Computed values

| compound | symmetry | system | theory | remark | θ_Debye [K] | observed |
|---|---|---|---|---|---|---|
| zinc-blende BP | F-43m | - | B3LYP | - | 1098 | Debye temperature = 980 K (sphalerite, approximate, low-temperature form) |
| delta-WC | - | - | HSEsol | - | 688 | Debye temperature = 617 K (from elastic constants, per gram-atom of alloy) |
| half-Heusler MnNiSb | F-43m | - | HSEsol | - | 340 | Debye temperature = 312 K (bulk value, inelastic neutron scattering) |
| orthopyroxene MnGeO3 | - | - | B3LYP | - | 422 | Debye temperature = 230 K (orthopyroxene (enstatite type), calorimetric, from heat capacity between 15.6 and 29 K) |
| YNiSi3 | Cmmm | - | r²SCAN0 | - | 604 | Debye temperature = 466 K (orthorhombic Cmmm, single crystal, calorimetric, thermal relaxation calorimetry) |
| V2AlC MAX phase | - | - | HSEsol | - | 783 | Debye temperature = 658 K (polycrystal, calorimetric, low-temperature heat capacity) |
| PtHg | P4/mmm | - | B3LYP | - | 159 | PtHg (tetragonally distorted cubic, P4/mmm): Debye temperature = 206 K (from recoil-free fraction, two-phase PtHg + Hg2Pt sample, 199Hg Mössbauer spectroscopy) |
| perovskite GdMnO3 | - | - | r²SCANh | - | 481 | Debye temperature = 474 K (calorimetric, approximate, from low-temperature specific heat) |
| rock-salt SmTe | - | explicit 4f valence electrons | B3LYP | - | 185 | Debye temperature = 151 K (NaCl type, 298 K, diffraction, X-ray Debye-Waller factors) |
| Ba6Ge25 | P4132 | - | DFT-HSE06 | perhaps far from converged in the k-mesh | 247 | Debye temperature = 310 K (type-IX clathrate, calorimetric, heat capacity) |
| fcc Ag | - | - | DFT-HSE06 | - | 207 | Debye temperature = 210 K (calorimetric, specific heat) |
| spinel CdCr2Se4 | Fd-3m | - | HSEsol | - | 273 | Debye temperature = 360 K (spinel, 90 K) |
| orpiment (As2S3) | P2_1/c | - | HSEsol | - | 203 | As2S3 (amorphous): Debye temperature = 165 K (low-temperature limit) |
| ThCr2Si2-type BaPd2As2 | - | - | HSE06+D3 | - | 295 | BaPd2As2 (ThCr2Si2-type tetragonal, I4/mmm): Debye temperature = 137 K (single crystal, calorimetric, specific heat) |
| Yb2Ni12P7 | P-6 | - | PBE0 | - | 373 | - |
| YNi2B2C | I4/mmm | - | HSE06+D3 | - | 544 | Debye temperature = 533 K (single crystal, calorimetric, relaxation calorimetry) |